Calculated properties

- orthorhombic O4PSc (#65), at the lattice parameters of ScSbO4: AK13 theoretical band gap 1.2 eV [experiment: unstrained O4PSc (I41/amd): optical gap = 7.5 eV (powder, exciton peak in VUV luminescence excitation spectrum)]
- monoclinic Mg3STe2 (#8): PET-OMAD-S+D3(BJ) (machine-learned potential) VRH shear modulus G 11.32 GPa, VRH Young's modulus 29.96 GPa, frequency of the highest optical mode at Γ in the computed cell 348.1 1/cm, ν (Hill average) 0.324
- rhombohedral Hg4Se2Te5Zn3 (#160), (11-20) in-plane biaxial strain of +2.4%: GAM E_strain 5.799 meV per atom, average of the two in-plane principal stresses (tension taken as positive) 1.192 GPa
- cubic Al3Rh (#223): SevenNet-0 (machine-learned potential) (remark: without LO-TO splitting) highest Γ-point phonon frequency 523 1/cm
- monoclinic HfS3 (#11): DD-PBE0 theoretical Eg^dir 1.949 eV [experiment: HfS3 (monoclinic ZrSe3-type, P21/m): smallest direct gap = 2.3 eV (nanostructure, UV-vis-NIR absorption)]
- rhombohedral CaHfO3 (#167): PET-MAD-S 1.6 (machine-learned potential) atomic volume 13 A^3/atom
- orthorhombic IrNiW2 (#25), uniaxially strained by +3% along [100], zero transverse strain: HSE12s theoretical band gap 0.0 eV
- Cs2CdS2 (Ibam): rev-vdW-DF2 atomic volume 36 A^3/atom
- CsTaOCl4 (C2): DFT (r2SCAN) b-axis length 3.960 Å, lattice constant c 8.137 Å, calculated density 4.123 g/cm^3, average nearest-neighbor distance ⟨dNN⟩ 2.373 Å, lattice angle β of the conventional cell 110.9 deg, avg. NN distance (Cl) 2.390 Å
- rutile VO2 (P42/mnm), at 5 GPa: DFT-PBEsol (remark: without LO-TO splitting) highest Γ-point phonon frequency 722 1/cm [experiment: VO2 (low-temperature phase, P21/c) at ambient pressure: highest zone-centre phonon = 710 cm⁻¹ (infrared-active, E perpendicular to a_m, infrared spectroscopy)]
- monoclinic Br2IOTa (#12): r²SCAN+D3(BJ) calculated density 5.721 g/cm^3, average nearest-neighbor distance ⟨dNN⟩ 2.326 Å, lattice parameter a 14.04 Å, b-axis length 3.835 Å, lattice constant c 12.10 Å, lattice angle β of the conventional cell 120.5 deg
- tetragonal GaNTi3 (#127): PET-OMat-S (machine-learned potential) ΔEf -1.0 eV per atom
- Cu2Sb-type MnAlGe (P4/nmm), -1% biaxial strain in the (110) plane: DFT-PBEsol atomic volume 14 A^3/atom [experiment: unstrained MnAlGe (P4/nmm): volume = 15.15 Å³/atom (diffraction)]
- tetragonal Ag4LaMg2 (#139): DFT-PBEsol elastic constant C44 21.28 GPa, ν (Hill average) 0.333, longitudinal wave speed cL in a polycrystal 3.907 km/s, speed of sound (shear waves, polycrystal) 1.953 km/s, Debye temperature derived from elastic moduli 239.7 K
- rhombohedral I6In2Pb (#146): vdW-DF3-opt2 atomic volume 41 A^3/atom
- triclinic AlGaIn2Se6 (#1), under an applied pressure of 4 GPa: DFT (r2SCAN) static relative permittivity 10